Calculated properties

With PET-MAD-S 1.6 (machine-learned potential), we obtain for monoclinic YSc5N6 (space group #10) a mean atomic volume of 11.8 Å³ per atom.
With PBEsol, we obtain for Bi2InN3 (space group P-3m1) (remark: doubtful) a c44 of 55.80 GPa, a Poisson's ratio νH in the Hill approximation of 0.340, a polycrystalline longitudinal sound velocity of 4.547 km/s, an aggregate shear-wave velocity VS of 2.237 km/s and a ΘD (elastic) of 301.8 K.
Calculations on hexagonal ordered W0.5Mo0.5SSe (space group #187) with LDA (remark: doubtful: it includes the strain energy of another functional's geometry) yield an E_f of -0.83 eV per atom.
With LDA, we obtain for Mg3Pb3Zn2S8 (space group C2/m) (remark: doubtful: it includes the strain energy of another functional's geometry) an E_f of -0.91 eV per atom.
Calculations on cinnabar (HgS) (space group P3221) with PET-OMat-S (machine-learned potential) yield a mean atomic volume of 27.7 Å³ per atom. As measured, it has a volume of 23.55 Å³/atom (diffraction).
Calculations on orthorhombic ordered In0.2Ga0.6Al0.2Sb (space group #44) with PBE yield a mean atomic volume of 31.3 Å³ per atom.
Calculations on CuAu-ordered GaAs0.5Sb0.5 (with the lattice vectors of Ga2PSb) with PBE+D3(BJ) yield a c44 of 49.22 GPa.
With PBE, we obtain for a sheet of InI (uniaxially strained in-plane by +1%, normal to a shortest lattice vector, remaining dimensions unchanged) (remark: doubtful) an electron band mass of 0.24 m₀.
Calculations on orthorhombic Ni2Co3Fe5 (space group #65) (-1% (001) biaxial strain) with PBEsol yield a mean atomic volume of 10.7 Å³ per atom.
Calculations on trigonal Sc2Ge2S5 (space group #164) with rev-vdW-DF2 yield an E_f of -1.26 eV per atom.
With B3LYP, we obtain for layered perovskite TiLaKO4 (at 2.5 GPa) a calculated minimum direct energy gap of 4.535 eV. Experiment gives TiLaKO4 (P4/nmm) at ambient pressure a band gap of 4.09 eV (powder).
Calculations on trigonal SnVTi2Se8 (space group #164) with LDA (VWN) yield a DOS within ~0.4 eV of EF of 0.450 states/eV per atom, a degree of spin polarisation around EF of 26.15 % and a maximum atom-resolved spin moment of 1.051 Bohr magnetons.
With LDA, we obtain for SnPbSiO6 (space group P2) a Pb-site bond length averaged over the 4 nearest neighbours of 2.023 Å.
With PBEsol, we obtain for MgCd2HgTe4 (space group Cm) (+1.2% uniaxial strain along [001]) an electron band mass of 0.07 m₀.
Calculations on trigonal TiZrHfTe6 (space group #156) (+0.75% (0001) biaxial strain) with PBE+D3(BJ) yield a mean atomic volume of 27.6 Å³ per atom.
Calculations on tetragonal HfGeO4 (space group #115) with SevenNet-l3i5 (machine-learned potential) yield a mean atomic volume of 10.8 Å³ per atom. As measured, HfGeO4 (I41/a) has a volume of 10.34 Å³/atom (diffraction).
With PBE, we obtain for monoclinic ordered Ge0.5Si0.5O2 (space group #5) ((001) biaxial strain, ε∥ = +1.6%, ε⊥ = 0) an E(ε) − E(0) of 1.848 meV per atom and a half-trace of the in-plane stress tensor (compression negative) of 1.127 GPa.
Calculations on trigonal Al4B2N3P3 (space group #156) with revTPSS yield a calculated energy band gap of 0.00 eV.
With LDA, we obtain for orthorhombic AlCuAgPt (space group #47) (at 9 GPa) a DOS within ~0.2 eV of EF of 0.366 states/eV per atom.
With PBE, we obtain for tetragonal Nb2YKO6 (space group #123) a DOS within ~0.2 eV of EF of 0.311 states/eV per atom.
Calculations on cubic MnLaO3 (space group #221) (at 9 GPa) with PBE yield a DOS within ~0.2 eV of EF of 0.233 states/eV per atom, a degree of spin polarisation around EF of -27.43 % and a maximum atom-resolved spin moment of 2.856 Bohr magnetons. In experiments on MnLaO3 (Pnma) at ambient pressure, the ordered moment is 3.7 μB (for Mn).
With r2SCAN, we obtain for In3Al3P3Sb2As (space group Amm2) a ΔE vs. Pmm2 order of -5.040 meV per atom.
Calculations on tetragonal Al4ThC4 (space group #87) with r2SCAN yield a G_Hill of 113.4 GPa, a Young's modulus (Voigt–Reuss–Hill average) of 279.0 GPa, a c11 of 331.0 GPa, a c12 of 92.27 GPa and a c13 of 77.10 GPa.
With WC, we obtain for SbO2 (space group I41/amd) (remark: doubtful: it includes the strain energy of another functional's geometry) an E_f of -1.20 eV per atom. In the lab, Sb2O4 (orthorhombic, Pna21) shows a formation enthalpy of -908 kJ/mol, or -1.57 eV/atom.